DFT results

| compound | symmetry | system | functional | average volume per atom [Å³/atom] | measured |
|---|---|---|---|---|---|
| CaLaPd2As2 | P-3m1 | +3.6% uniaxial strain along [11-20] | r2SCAN+D3(BJ) | 21.7 | - |
| monoclinic silver(I) carbonate | - | - | vdW-DF | 13.9 | volume 12.57 Å³/atom (diffraction) |
| anti-CdCl2-type diyttrium carbide | - | -1.6% biaxial strain in the (0001) plane | PBEsol | 21.7 | unstrained Y2C (R-3m): volume 22.71 Å³/atom (diffraction) |
| rhombohedral SrCa$_{3}$N$_{2}$F$_{2}$ | R$\bar{3}$m, rhombohedral | - | r2SCAN | 16.3 | - |
| tetragonal Ti$_{4}$TaCo$_{3}$ | P4/mmm, tetragonal | -0.8% uniaxial strain along [110] | PET-OMat-S (machine-learned potential) | 14.3 | - |
| cubic Sr$_{8}$RuIr$_{3}$ | Pm$\bar{3}$m, cubic | - | HSE06 | 31.7 | - |
| Pb2SnS2Te | P-3m1 | +1.2% uniaxial strain along [0001] | PET-OMAD-S (machine-learned potential) | 27.4 | - |
| tetragonal Co$_{2}$Al$_{3}$RuCu$_{2}$ | I4mm, tetragonal | - | r2SCAN | 12.5 | - |